DFT results

Within SevenNet-0 (machine-learned potential), O'3-NaNiO2 [No. 12] is found to have an average volume per atom of 10.2 A^3/atom. Experiment gives it a volume of 9.98 Å³/atom (diffraction).